Relaxed structures from a DFT study of Au on Ge's site in GeO2 (P3121)

They can include metastable forms and reference structures, such as a clean host or a free molecule. Learned potentials proposed many of the starting structures, and made any amorphous part.

A periodic cell (AuGe23O48, charge -2, net moment 1 μB), relaxed in HSE06 with forces of up to 0.12 eV/Å left:
72
Lattice="-4.9875 -8.6387 0 -9.9751 0 0 0 0 -11.3487" pbc="T T T"
Ge -3.712 -6.015 -11.291
Ge -11.045 -2.088 -11.276
O -4.388 -4.401 -11.036
O -9.22 -4.771 -10.771
O -1.603 -0.501 -10.777
O -6.152 -2.49 -10.065
O -8.667 -7.351 -10.007
O -11.27 -3.176 -9.935
O -4.027 -6.688 -9.758
Ge -5.305 -3.948 -9.618
Ge -7.598 -8.59 -9.47
Ge -10.235 -4.476 -9.376
Au -13.647 -8.581 -9.317
O -11.265 -5.799 -8.97
O -6.401 -5.189 -9.001
O -8.848 -1.889 -9.024
O -3.575 -1.235 -8.856
O -6.603 -7.965 -8.205
O -4.262 -3.777 -8.215
O -11.888 -8.442 -8.064
O -9.304 -4.244 -7.912
Ge -6.154 -6.353 -7.717
Ge -11.234 -6.932 -7.63
Ge -8.612 -2.671 -7.537
Ge -3.571 -2.35 -7.532
O -9.572 -7.118 -7.054
O -4.585 -6.671 -7.066
O -6.949 -2.849 -7.025
O -1.989 -2.73 -6.935
O -7.12 -5.918 -6.33
O -11.978 -6.121 -6.232
O -4.502 -1.714 -6.205
O -9.405 -2.009 -6.115
Ge -8.706 -6.356 -5.761
Ge -3.636 -6.239 -5.694
Ge -6.151 -2.007 -5.737
Ge -11.032 -2.195 -5.551
O -6.877 -0.503 -5.292
O -9.359 -4.92 -5.052
O -4.172 -4.684 -5.122
O -1.579 -0.587 -5.125
O -8.626 -7.459 -4.41
O -13.826 -7.385 -4.388
O -6.222 -2.99 -4.29
O -11.254 -3.234 -4.176
Ge -7.812 -0.063 -3.891
Ge -5.199 -4.29 -3.774
Ge -2.616 -0.074 -3.829
Ge -10.279 -4.592 -3.593
O -6.209 -5.622 -3.301
O -3.606 -1.4 -3.322
O -8.84 -1.349 -3.301
O -11.246 -5.873 -3.013
O -11.693 -8.39 -2.62
O -6.673 -8.222 -2.437
O -9.137 -3.992 -2.391
O -4.221 -3.904 -2.4
Ge -6.091 -6.672 -1.911
Ge -8.584 -2.409 -1.926
Ge -3.553 -2.387 -1.885
Ge -11.232 -7.084 -1.543
O -6.936 -2.478 -1.39
O -9.481 -6.974 -1.347
O -4.482 -6.844 -1.312
O -1.944 -2.681 -1.314
O -6.997 -6.016 -0.579
O -4.379 -1.559 -0.625
O -12.054 -5.91 -0.512
O -9.452 -1.803 -0.538
Ge -6.083 -1.487 -0.184
O -11.488 -8.461 -0.105
Ge -8.621 -6.281 -0.028

A periodic cell (AuGe23O48, charge -3), relaxed in HSE06 with forces of up to 0.22 eV/Å left:
72
Lattice="-4.9875 -8.6387 0 -9.9751 0 0 0 0 -11.3487" pbc="T T T"
Ge -8.5 -6.426 -11.276
Ge -3.704 -6.27 -11.172
Ge -10.924 -1.873 -11.201
O -1.952 -0.417 -11.204
O -4.341 -4.637 -10.913
O -9.19 -4.902 -10.795
O -11.357 -3.294 -10.228
O -6.185 -2.609 -10.093
O -8.343 -7.351 -9.844
O -4.13 -7.134 -9.773
Ge -5.277 -4.018 -9.587
Ge -10.252 -4.407 -9.513
Ge -2.17 -0.03 -9.471
O -10.428 -1.017 -9.448
O -11.264 -5.659 -8.865
O -6.376 -5.222 -8.941
O -3.315 -1.253 -8.904
Au -8.678 -0.297 -8.844
O -11.848 -8.387 -8.156
O -9.232 -3.793 -8.234
O -4.269 -3.736 -8.187
O -6.675 -7.93 -7.94
Ge -11.218 -6.884 -7.627
Ge -6.181 -6.325 -7.609
Ge -8.587 -2.293 -7.604
Ge -3.493 -2.312 -7.577
O -9.555 -7.028 -7.075
O -4.564 -6.584 -7.022
O -6.967 -2.757 -7.05
O -1.994 -2.851 -6.875
O -4.467 -1.635 -6.281
O -11.95 -6.198 -6.173
O -7.133 -5.799 -6.235
O -9.405 -2.049 -6.05
Ge -6.093 -1.982 -5.769
Ge -8.716 -6.324 -5.728
Ge -3.609 -6.224 -5.637
Ge -11.038 -2.25 -5.528
O -6.888 -0.508 -5.306
O -1.625 -0.64 -5.16
O -4.067 -4.65 -5.077
O -9.457 -4.935 -5.025
O -8.638 -7.466 -4.419
O -13.797 -7.389 -4.35
O -6.102 -2.948 -4.312
O -11.268 -3.243 -4.117
Ge -7.764 -0.063 -3.862
Ge -2.603 -0.07 -3.845
Ge -5.076 -4.217 -3.721
Ge -10.284 -4.583 -3.51
O -6.096 -5.543 -3.269
O -8.798 -1.323 -3.242
O -3.603 -1.339 -3.239
O -11.197 -5.856 -2.841
O -11.581 -8.383 -2.655
O -6.558 -8.168 -2.567
O -9.06 -3.986 -2.408
O -4.037 -3.881 -2.387
Ge -6.022 -6.655 -1.922
Ge -8.529 -2.417 -1.893
Ge -3.339 -2.372 -1.842
O -6.846 -2.551 -1.469
Ge -11.159 -7.172 -1.443
O -1.69 -2.541 -1.397
O -4.428 -6.919 -1.312
O -9.412 -7.122 -1.231
O -6.958 -5.997 -0.625
O -4.298 -1.776 -0.541
O -12.034 -6.096 -0.354
O -9.263 -1.82 -0.435
Ge -5.999 -1.619 -0.22
O -11.443 -8.612 -0.106

A periodic cell (AuGe23O48, charge +5), relaxed in HSE06 with forces of up to 0.29 eV/Å left:
72
Lattice="-4.9875 -8.6387 0 -9.9751 0 0 0 0 -11.3487" pbc="T T T"
Ge -8.821 -6.257 -11.292
Ge -1.071 -1.843 -11.301
O -4.744 -4.319 -11.019
O -1.732 -0.311 -10.816
O -9.255 -4.719 -10.673
O -8.318 -1.55 -10.201
O -9.071 -7.622 -10.061
Au -10.952 -8.57 -9.978
O -11.124 -2.82 -9.885
O -7.953 -0.495 -9.795
O -6.307 -2.935 -9.704
Ge -2.756 -0.076 -9.424
Ge -10.229 -4.195 -9.319
Ge -5.356 -4.329 -9.181
O -6.229 -5.766 -8.951
O -3.761 -1.425 -8.995
O -11.33 -5.431 -8.848
O -11.511 -8.121 -8.191
O -9.054 -3.8 -8.097
O -6.925 -8.216 -7.999
O -4.163 -3.993 -8.016
Ge -6.156 -6.749 -7.485
Ge -11.147 -6.558 -7.525
Ge -3.616 -2.394 -7.534
O -9.461 -6.669 -7.079
O -4.512 -6.972 -7.043
O -1.972 -2.557 -7.025
Ge -8.697 -3.093 -6.587
O -7.004 -2.826 -6.603
O -6.96 -5.925 -6.164
O -4.476 -1.682 -6.211
O -12.021 -6.06 -6.128
O -9.548 -1.713 -6.02
Ge -8.608 -6.165 -5.691
Ge -3.681 -6.359 -5.643
Ge -1.271 -1.795 -5.633
Ge -6.029 -1.889 -5.483
O -9.196 -4.446 -5.287
O -1.872 -0.233 -5.2
O -4.256 -4.805 -5.051
O -6.628 -0.331 -5.035
O -13.871 -7.44 -4.3
O -8.807 -7.091 -4.239
O -11.409 -2.861 -4.237
O -6.008 -2.852 -4.01
Ge -7.811 -8.453 -3.817
Ge -5.305 -4.392 -3.769
Ge -10.34 -4.157 -3.834
Ge -12.728 -8.616 -3.738
O -11.245 -5.585 -3.493
O -8.531 -1.463 -3.275
O -3.857 -1.167 -3.309
O -6.435 -5.512 -3.122
O -6.848 -8.214 -2.386
O -9.387 -3.924 -2.407
O -11.985 -8.01 -2.286
O -4.167 -3.917 -2.257
Ge -11.238 -6.485 -1.999
Ge -3.494 -2.216 -2.034
Ge -8.552 -2.493 -1.908
Ge -6.33 -6.672 -1.807
O -9.701 -6.849 -1.301
O -4.642 -6.663 -1.34
O -7.034 -3.171 -1.314
O -2.022 -2.56 -1.252
Ge -3.822 -5.222 -0.929
O -12.128 -5.528 -0.768
O -9.412 -1.637 -0.602
O -4.528 -1.762 -0.48
O -7.154 -6.153 -0.369
O -5.734 -0.897 -0.431
Ge -5.958 -2.872 -0.046

A periodic cell (AuGe23O48, charge +5), relaxed in HSE06 with forces of up to 0.68 eV/Å left:
72
Lattice="-4.9875 -8.6387 0 -9.9751 0 0 0 0 -11.3487" pbc="T T T"
Ge -8.837 -6.259 -11.322
Ge -10.991 -1.887 -11.304
O -4.797 -4.286 -11.021
O -1.703 -0.344 -10.852
O -9.284 -4.737 -10.686
O -9.036 -7.635 -10.077
O -7.954 -0.358 -10.068
Au -10.872 -8.569 -9.996
O -6.414 -2.859 -9.786
O -11.087 -2.8 -9.836
Ge -2.703 -0.098 -9.454
Ge -10.221 -4.207 -9.308
Ge -5.471 -4.247 -9.203
O -8.491 -0.953 -9.193
O -6.318 -5.698 -8.951
O -3.739 -1.419 -9.01
O -11.335 -5.439 -8.837
O -11.406 -8.15 -8.207
O -9.025 -3.874 -8.087
O -6.876 -8.206 -8.04
O -4.281 -3.937 -8.029
Ge -6.157 -6.715 -7.515
Ge -11.116 -6.571 -7.527
Ge -3.642 -2.379 -7.539
O -4.5 -6.926 -7.103
O -9.431 -6.664 -7.084
O -2.009 -2.601 -7.018
Ge -8.688 -3.146 -6.582
O -6.995 -2.863 -6.595
O -4.495 -1.629 -6.233
O -12.01 -6.119 -6.129
O -6.937 -5.953 -6.145
O -9.554 -1.75 -6.08
Ge -3.684 -6.372 -5.664
Ge -8.587 -6.191 -5.681
Ge -1.267 -1.836 -5.648
Ge -6.034 -1.891 -5.488
O -9.181 -4.474 -5.279
O -1.844 -0.264 -5.22
O -4.234 -4.815 -5.054
O -6.678 -0.351 -5.048
O -13.91 -7.461 -4.332
O -8.788 -7.13 -4.243
O -11.39 -2.889 -4.239
O -5.967 -2.849 -4.018
Ge -7.776 -8.484 -3.832
Ge -5.292 -4.4 -3.778
Ge -10.333 -4.19 -3.826
Ge -7.79 -0.002 -3.748
O -11.247 -5.618 -3.502
O -8.587 -1.482 -3.291
O -3.806 -1.205 -3.323
O -6.424 -5.522 -3.137
O -6.82 -8.23 -2.399
O -9.357 -3.973 -2.421
O -12.035 -8.029 -2.292
O -4.159 -3.929 -2.254
Ge -11.278 -6.508 -2.002
Ge -3.454 -2.241 -2.034
Ge -8.584 -2.505 -1.907
Ge -6.325 -6.681 -1.82
O -6.996 -3.123 -1.413
O -9.74 -6.873 -1.302
O -4.651 -6.66 -1.315
O -2.008 -2.619 -1.226
Ge -3.846 -5.21 -0.906
O -12.152 -5.542 -0.767
O -9.365 -1.76 -0.541
O -4.483 -1.762 -0.492
O -5.661 -0.862 -0.474
O -7.172 -6.167 -0.393
Ge -5.968 -2.833 -0.11

A periodic cell (AuGe23O48, charge +1, net moment 2 μB), relaxed in HSE06 with forces of up to 0.26 eV/Å left:
72
Lattice="-4.9875 -8.6387 0 -9.9751 0 0 0 0 -11.3487" pbc="T T T"
Ge -11.129 -2.016 -11.315
O -7.171 -0.501 -11.186
O -4.212 -4.567 -10.907
O -9.198 -4.751 -10.827
O -1.703 -0.454 -10.784
O -8.764 -7.361 -9.998
O -6.189 -2.927 -9.975
O -13.209 -6.857 -9.91
O -11.186 -3.052 -9.908
Ge -5.181 -4.255 -9.481
Ge -2.735 0 -9.456
Ge -10.169 -4.378 -9.436
Au -7.859 -0.007 -9.449
O -6.168 -5.607 -9.017
O -8.332 -1.763 -9.014
O -11.174 -5.716 -8.939
O -3.772 -1.282 -8.92
O -6.7 -8.181 -8.123
O -4.204 -3.89 -8.092
O -9.195 -4.069 -8.016
O -12.151 -8.146 -7.722
Ge -6.139 -6.623 -7.595
Ge -3.609 -2.35 -7.551
Ge -11.203 -6.635 -7.467
Ge -8.516 -2.587 -7.433
O -1.954 -2.558 -7.078
O -9.596 -7.046 -6.965
O -4.527 -6.854 -7.01
O -6.893 -2.757 -6.89
O -7.06 -5.985 -6.277
O -9.44 -1.707 -6.265
O -12.038 -5.869 -6.162
O -4.442 -1.711 -6.161
Ge -8.656 -6.305 -5.689
Ge -1.11 -1.914 -5.704
Ge -3.687 -6.219 -5.627
Ge -6.056 -1.958 -5.579
O -9.248 -4.732 -5.236
O -1.695 -0.373 -5.169
O -4.31 -4.692 -5.102
O -6.722 -0.412 -5.146
O -13.737 -7.327 -4.285
O -8.696 -7.318 -4.277
O -11.236 -2.984 -4.339
O -6.237 -2.953 -4.165
Ge -10.25 -4.328 -3.872
Ge -7.673 -8.633 -3.782
Ge -7.728 -0.002 -3.782
Ge -5.261 -4.307 -3.699
O -11.212 -5.696 -3.417
O -8.751 -1.311 -3.273
O -3.711 -1.308 -3.29
O -6.23 -5.66 -3.22
O -9.3 -3.95 -2.467
O -6.684 -8.262 -2.391
O -11.711 -8.227 -2.415
O -4.261 -3.896 -2.337
Ge -11.034 -6.683 -1.999
Ge -6.093 -6.726 -1.852
Ge -8.677 -2.425 -1.937
Ge -3.671 -2.324 -1.88
O -9.426 -6.934 -1.406
O -7.05 -2.772 -1.406
O -4.453 -6.951 -1.27
O -2.075 -2.643 -1.29
O -11.873 -5.858 -0.702
O -9.517 -1.797 -0.551
O -4.614 -1.588 -0.603
O -6.942 -6.077 -0.484
Ge -3.514 -6.03 -0.151
Ge -6.218 -2.011 -0.096
Ge -8.597 -6.29 -0.015

A periodic cell (AuGe23O48, charge +3), relaxed in HSE06 with forces of up to 0.37 eV/Å left:
72
Lattice="-4.9875 -8.6387 0 -9.9751 0 0 0 0 -11.3487" pbc="T T T"
Ge -11.039 -1.978 -11.283
O -6.606 -0.311 -11.229
O -4.096 -4.5 -10.857
O -9.282 -4.735 -10.833
O -1.67 -0.426 -10.792
O -8.776 -7.347 -10.003
O -6.239 -2.896 -10.046
O -11.185 -3.007 -9.877
Au -12.288 -8.593 -9.544
Ge -7.715 -8.611 -9.471
Ge -5.22 -4.222 -9.535
Ge -10.236 -4.391 -9.429
O -6.149 -5.623 -9.108
O -9.139 -0.108 -9.064
O -3.777 -1.26 -8.971
O -11.249 -5.728 -8.943
O -9.538 -1.151 -8.636
O -6.753 -8.128 -8.093
O -9.153 -4.094 -8.078
O -4.303 -3.859 -8.11
O -11.721 -8.262 -7.766
Ge -6.076 -6.591 -7.661
Ge -3.668 -2.328 -7.605
Ge -11.093 -6.637 -7.463
O -4.438 -6.836 -7.118
O -2.034 -2.579 -7.066
O -9.444 -6.905 -7.001
O -7.006 -2.9 -6.719
Ge -8.672 -3.296 -6.649
O -6.926 -5.9 -6.287
O -11.951 -5.898 -6.161
O -4.512 -1.654 -6.237
O -9.529 -1.902 -6.1
Ge -8.497 -6.305 -5.704
Ge -3.619 -6.231 -5.697
Ge -1.251 -1.932 -5.67
Ge -6.065 -1.961 -5.561
O -9.09 -4.581 -5.313
O -6.787 -0.446 -5.15
O -1.735 -0.347 -5.186
O -4.212 -4.696 -5.113
O -13.772 -7.309 -4.344
O -8.649 -7.228 -4.256
O -11.347 -3.039 -4.316
O -6.045 -2.893 -4.073
Ge -12.768 -8.621 -3.8
Ge -7.685 -8.611 -3.79
Ge -5.214 -4.362 -3.757
Ge -10.207 -4.235 -3.835
O -11.01 -5.723 -3.545
O -3.66 -1.367 -3.35
O -6.31 -5.591 -3.267
O -8.801 -1.267 -3.223
O -11.741 -8.169 -2.472
O -9.199 -3.89 -2.486
O -6.735 -8.25 -2.38
O -4.08 -4.027 -2.283
Ge -11.031 -6.652 -2.058
Ge -6.209 -6.679 -1.892
Ge -8.601 -2.362 -1.887
Ge -3.467 -2.306 -1.917
O -6.943 -2.685 -1.46
O -9.478 -6.944 -1.376
O -4.527 -6.732 -1.415
O -1.881 -2.643 -1.34
O -11.965 -5.698 -0.907
Ge -3.661 -5.325 -0.937
O -4.4 -1.714 -0.604
O -7.017 -5.987 -0.533
O -9.379 -1.782 -0.431
Ge -6.05 -1.981 -0.165
Ge -8.647 -6.26 -0.004

A periodic cell (AuGe23O48, charge +3), relaxed in HSE06 with forces of up to 0.30 eV/Å left:
72
Lattice="-4.9875 -8.6387 0 -9.9751 0 0 0 0 -11.3487" pbc="T T T"
Ge -11.053 -1.982 -11.299
O -6.639 -0.37 -11.3
O -9.295 -4.742 -10.833
O -4.092 -4.53 -10.835
O -1.712 -0.437 -10.814
O -6.254 -2.916 -10.054
O -8.81 -7.364 -9.998
O -11.206 -3.004 -9.893
Ge -7.723 -8.615 -9.473
Au -11.813 -8.524 -9.506
Ge -5.224 -4.232 -9.533
Ge -10.229 -4.357 -9.427
O -9.116 -0.084 -9.261
O -6.16 -5.625 -9.097
O -3.803 -1.246 -8.957
O -11.247 -5.673 -8.892
O -9.488 -1.115 -8.816
O -6.741 -8.138 -8.106
O -9.129 -4.061 -8.093
O -4.318 -3.852 -8.104
O -11.709 -8.151 -7.683
Ge -6.055 -6.605 -7.662
Ge -3.679 -2.325 -7.597
Ge -11.081 -6.519 -7.382
O -4.416 -6.819 -7.114
O -2.038 -2.564 -7.078
O -9.437 -6.862 -6.972
O -6.991 -2.904 -6.7
Ge -8.659 -3.287 -6.648
O -6.898 -5.912 -6.28
O -4.521 -1.634 -6.236
O -11.974 -5.805 -6.101
O -9.523 -1.902 -6.107
Ge -8.463 -6.296 -5.675
Ge -3.642 -6.209 -5.676
Ge -1.242 -1.935 -5.681
Ge -6.065 -1.954 -5.539
O -9.079 -4.58 -5.308
O -1.725 -0.352 -5.185
O -4.253 -4.684 -5.096
O -6.804 -0.449 -5.142
O -13.792 -7.308 -4.339
O -11.356 -3.052 -4.335
O -8.629 -7.238 -4.244
O -6.047 -2.876 -4.048
Ge -12.792 -8.626 -3.8
Ge -7.673 -8.628 -3.784
Ge -10.228 -4.255 -3.847
Ge -5.242 -4.359 -3.73
O -11.014 -5.748 -3.546
O -3.658 -1.376 -3.35
O -6.335 -5.591 -3.244
O -8.82 -1.28 -3.234
O -11.762 -8.18 -2.475
O -9.228 -3.912 -2.496
O -6.727 -8.266 -2.373
O -4.093 -4.044 -2.274
Ge -11.043 -6.672 -2.058
Ge -6.218 -6.69 -1.879
Ge -8.626 -2.385 -1.905
Ge -3.486 -2.323 -1.919
O -6.977 -2.762 -1.482
O -9.491 -6.963 -1.368
O -4.535 -6.742 -1.411
O -1.898 -2.656 -1.349
O -11.968 -5.717 -0.901
Ge -3.665 -5.343 -0.921
O -4.43 -1.756 -0.605
O -7.028 -6.02 -0.511
O -9.397 -1.798 -0.455
Ge -6.091 -2.037 -0.199
Ge -8.666 -6.27 0.001

A periodic cell (AuGe23O48, charge +3, net moment 4 μB), relaxed in HSE06 with forces of up to 0.23 eV/Å left:
72
Lattice="-4.9875 -8.6387 0 -9.9751 0 0 0 0 -11.3487" pbc="T T T"
Ge -11.039 -1.977 -11.296
O -6.488 -0.384 -11.282
O -9.343 -4.768 -10.812
O -4.12 -4.595 -10.809
O -1.746 -0.441 -10.832
O -6.286 -2.971 -10.064
O -8.863 -7.431 -10.013
O -11.225 -2.983 -9.884
O -13.966 -8.337 -9.594
Au -11.112 -8.619 -9.478
Ge -7.7 -8.633 -9.461
Ge -5.263 -4.279 -9.52
Ge -10.264 -4.342 -9.403
O -6.21 -5.655 -9.058
O -9.254 -0.71 -9.021
O -11.283 -5.652 -8.857
O -3.851 -1.219 -8.923
O -6.768 -8.161 -8.076
O -9.123 -4.007 -8.119
O -4.354 -3.863 -8.103
O -11.455 -8.244 -7.664
Ge -6.055 -6.638 -7.627
Ge -3.713 -2.349 -7.576
Ge -11.093 -6.538 -7.368
O -4.412 -6.836 -7.107
O -2.066 -2.579 -7.085
O -9.405 -6.737 -7.007
Ge -8.685 -3.237 -6.665
O -7.007 -2.904 -6.683
O -6.86 -5.957 -6.216
O -4.532 -1.657 -6.208
O -11.989 -5.864 -6.074
O -9.56 -1.86 -6.129
Ge -8.459 -6.262 -5.661
Ge -3.666 -6.231 -5.656
Ge -1.273 -1.922 -5.692
Ge -6.086 -1.958 -5.52
O -9.084 -4.543 -5.306
O -1.789 -0.354 -5.189
O -4.268 -4.701 -5.081
O -6.816 -0.447 -5.124
O -13.831 -7.326 -4.321
O -8.688 -7.235 -4.254
O -11.375 -3.043 -4.346
O -6.063 -2.888 -4.034
Ge -10.248 -4.247 -3.857
Ge -12.818 -8.635 -3.79
Ge -7.732 -8.627 -3.786
Ge -5.259 -4.372 -3.716
O -11.047 -5.735 -3.548
O -3.702 -1.38 -3.325
O -6.378 -5.58 -3.217
O -8.836 -1.306 -3.248
O -11.796 -8.179 -2.463
O -9.258 -3.927 -2.489
O -6.777 -8.265 -2.381
O -4.093 -4.074 -2.268
Ge -11.073 -6.667 -2.065
Ge -6.258 -6.7 -1.871
Ge -8.647 -2.4 -1.912
Ge -3.47 -2.353 -1.917
O -6.996 -2.777 -1.498
O -9.521 -6.969 -1.373
O -4.574 -6.764 -1.418
O -1.868 -2.643 -1.365
O -11.99 -5.719 -0.9
Ge -3.692 -5.38 -0.909
O -4.417 -1.871 -0.573
O -7.063 -6.05 -0.48
O -9.391 -1.799 -0.458
Ge -6.102 -2.091 -0.208
Ge -8.711 -6.28 0.001

A periodic cell (AuGe23O48, charge +3), relaxed in HSE06 with forces of up to 0.29 eV/Å left:
72
Lattice="-4.9875 -8.6387 0 -9.9751 0 0 0 0 -11.3487" pbc="T T T"
Ge -8.713 -6.276 -11.344
Ge -11.054 -1.975 -11.291
O -6.53 -0.366 -11.336
O -9.325 -4.753 -10.813
O -4.116 -4.586 -10.816
O -1.755 -0.442 -10.821
O -6.274 -2.94 -10.062
O -8.888 -7.417 -10.014
O -11.204 -2.976 -9.874
Au -11.325 -8.561 -9.524
Ge -7.74 -8.626 -9.468
Ge -5.256 -4.26 -9.529
O -13.805 -8.594 -9.431
Ge -10.245 -4.339 -9.399
O -6.205 -5.636 -9.069
O -11.27 -5.647 -8.864
O -3.882 -1.208 -8.931
O -9.184 -0.931 -8.876
O -6.77 -8.153 -8.103
O -9.109 -4.02 -8.108
O -4.341 -3.854 -8.112
O -11.502 -8.206 -7.691
Ge -6.072 -6.627 -7.645
Ge -3.719 -2.329 -7.591
Ge -11.1 -6.523 -7.365
O -4.428 -6.841 -7.123
O -2.063 -2.537 -7.115
O -9.423 -6.745 -6.982
Ge -8.669 -3.255 -6.651
O -6.994 -2.911 -6.672
O -6.875 -5.95 -6.233
O -4.525 -1.655 -6.204
O -12.014 -5.831 -6.09
O -9.55 -1.878 -6.128
Ge -3.684 -6.227 -5.674
Ge -1.269 -1.927 -5.707
Ge -8.463 -6.267 -5.65
Ge -6.078 -1.949 -5.518
O -9.065 -4.546 -5.285
O -1.752 -0.351 -5.191
O -4.308 -4.706 -5.098
O -6.834 -0.446 -5.146
O -11.386 -3.062 -4.375
O -13.838 -7.32 -4.334
O -8.656 -7.24 -4.242
O -6.041 -2.861 -4.02
Ge -10.248 -4.243 -3.856
Ge -12.825 -8.629 -3.803
Ge -7.694 -8.628 -3.788
Ge -5.266 -4.362 -3.715
O -11.017 -5.749 -3.566
O -3.668 -1.378 -3.338
O -6.383 -5.558 -3.192
O -8.835 -1.3 -3.246
O -11.799 -8.172 -2.483
O -9.288 -3.905 -2.474
O -6.742 -8.266 -2.382
O -4.083 -4.067 -2.283
Ge -11.066 -6.669 -2.077
Ge -6.249 -6.696 -1.86
Ge -8.653 -2.387 -1.902
Ge -3.472 -2.349 -1.927
O -7.011 -2.789 -1.48
O -9.518 -6.961 -1.375
O -4.562 -6.757 -1.412
O -1.881 -2.655 -1.352
O -11.983 -5.714 -0.916
Ge -3.683 -5.369 -0.915
O -4.423 -1.85 -0.593
O -7.057 -6.074 -0.465
O -9.404 -1.78 -0.452
Ge -6.102 -2.07 -0.214

A periodic cell (AuGe23O48, charge +2, net moment 1 μB), relaxed in HSE06 with forces of up to 0.12 eV/Å left:
72
Lattice="-4.9875 -8.6387 0 -9.9751 0 0 0 0 -11.3487" pbc="T T T"
Ge -8.675 -6.272 -11.33
Ge -11.054 -1.996 -11.293
O -9.323 -4.754 -10.821
O -4.075 -4.586 -10.804
O -1.718 -0.446 -10.823
O -6.249 -2.921 -10.08
O -8.809 -7.377 -9.993
O -11.223 -3.016 -9.888
Au -11.805 -8.556 -9.507
Ge -7.71 -8.619 -9.47
Ge -5.245 -4.226 -9.543
Ge -10.247 -4.368 -9.4
O -8.966 -0.062 -9.275
O -6.194 -5.607 -9.081
O -3.792 -1.246 -8.952
O -9.369 -1.121 -8.905
O -11.254 -5.66 -8.849
O -6.726 -8.137 -8.11
O -9.088 -4.009 -8.129
O -4.334 -3.852 -8.109
Ge -6.06 -6.596 -7.653
O -11.786 -8.179 -7.604
Ge -3.679 -2.335 -7.604
Ge -11.128 -6.623 -7.385
O -4.427 -6.783 -7.113
O -2.035 -2.571 -7.085
O -9.433 -6.82 -6.998
Ge -8.662 -3.257 -6.664
O -6.985 -2.922 -6.679
O -6.898 -5.933 -6.253
O -4.494 -1.667 -6.215
O -11.954 -5.793 -6.096
O -9.531 -1.879 -6.111
Ge -8.485 -6.282 -5.691
Ge -3.615 -6.209 -5.684
Ge -1.25 -1.926 -5.689
Ge -6.054 -1.956 -5.54
O -9.081 -4.556 -5.314
O -1.75 -0.35 -5.189
O -4.256 -4.7 -5.079
O -6.784 -0.458 -5.129
O -13.788 -7.32 -4.354
O -8.651 -7.227 -4.252
O -11.354 -3.035 -4.337
O -6.032 -2.874 -4.043
Ge -10.22 -4.236 -3.854
Ge -12.78 -8.626 -3.803
Ge -7.699 -8.618 -3.79
Ge -5.24 -4.362 -3.717
O -11.018 -5.719 -3.535
O -3.666 -1.372 -3.337
O -6.362 -5.568 -3.224
O -8.798 -1.278 -3.218
O -11.708 -8.171 -2.524
O -9.223 -3.899 -2.502
O -6.736 -8.252 -2.391
O -4.089 -4.052 -2.266
Ge -11.032 -6.666 -2.058
Ge -6.234 -6.682 -1.875
Ge -8.591 -2.387 -1.889
Ge -3.497 -2.322 -1.901
O -6.957 -2.804 -1.471
O -9.474 -6.942 -1.377
O -4.545 -6.74 -1.434
O -1.903 -2.66 -1.349
O -11.969 -5.719 -0.908
Ge -3.666 -5.357 -0.914
O -4.432 -1.779 -0.586
O -7.028 -6.038 -0.486
O -9.411 -1.82 -0.462
Ge -6.13 -1.954 -0.195
O -6.784 -0.38 -0.04

A periodic cell (AuGe23O48, charge +4, net moment 1 μB), relaxed in HSE06 with forces of up to 0.51 eV/Å left:
72
Lattice="-4.9875 -8.6387 0 -9.9751 0 0 0 0 -11.3487" pbc="T T T"
O -6.526 -0.278 -11.314
O -1.816 -0.398 -10.866
O -9.389 -4.8 -10.77
O -4.2 -4.501 -10.831
O -9.131 -7.604 -10.039
O -6.228 -2.79 -10.009
O -11.189 -2.878 -9.898
Au -11.021 -8.404 -9.583
Ge -5.296 -4.191 -9.5
Ge -2.766 -0.065 -9.462
Ge -10.282 -4.253 -9.384
O -8.51 -1.383 -9.421
O -6.301 -5.538 -9.059
O -8.132 -0.333 -9.025
O -3.833 -1.305 -8.904
O -11.315 -5.55 -8.817
O -6.839 -8.082 -8.144
O -9.121 -3.906 -8.126
O -4.343 -3.9 -8.078
O -11.065 -8.128 -7.712
Ge -6.092 -6.577 -7.678
Ge -3.681 -2.402 -7.534
Ge -11.05 -6.364 -7.31
O -4.434 -6.824 -7.208
O -2.024 -2.61 -7.071
O -9.355 -6.52 -7.005
O -6.982 -2.907 -6.687
Ge -8.665 -3.217 -6.631
O -6.808 -5.973 -6.183
O -4.495 -1.694 -6.173
O -9.537 -1.818 -6.144
O -12.057 -5.902 -6.034
Ge -3.761 -6.267 -5.695
Ge -1.244 -1.911 -5.685
Ge -8.406 -6.209 -5.6
Ge -6.057 -1.981 -5.501
O -9.034 -4.496 -5.242
O -6.803 -0.452 -5.185
O -1.793 -0.344 -5.22
O -4.352 -4.756 -5.066
O -13.928 -7.412 -4.41
O -8.712 -7.251 -4.267
O -11.347 -3.022 -4.337
O -6.095 -2.901 -4.012
Ge -7.871 -0.034 -3.876
Ge -10.236 -4.218 -3.805
Ge -2.753 -0.004 -3.814
Ge -5.322 -4.405 -3.689
O -11.06 -5.707 -3.559
O -3.708 -1.407 -3.382
O -8.811 -1.391 -3.335
O -6.47 -5.566 -3.128
O -11.913 -8.169 -2.51
O -6.802 -8.293 -2.394
O -9.292 -3.921 -2.4
O -4.144 -4.075 -2.269
Ge -11.189 -6.664 -2.107
Ge -3.501 -2.359 -1.961
Ge -8.653 -2.37 -1.913
Ge -6.339 -6.734 -1.816
O -9.65 -7.005 -1.388
O -7.024 -2.745 -1.42
O -1.916 -2.676 -1.371
O -4.661 -6.751 -1.348
O -12.069 -5.727 -0.904
Ge -3.767 -5.358 -0.888
O -4.414 -1.772 -0.632
O -9.456 -1.667 -0.531
O -7.189 -6.221 -0.382
Ge -6.075 -1.991 -0.212
Ge -8.871 -6.319 -0.021
Ge -1.114 -1.925 -0.01
